Benchmark for C4H17N2O12P3Zn2 (Pc)

### Volume
| source | value | notes |
|---|---|---|
| r²SCAN+rVV10 | 8.96 Å³/atom | calculated |
| measured | 9.29 Å³/atom | 295 K, diffraction |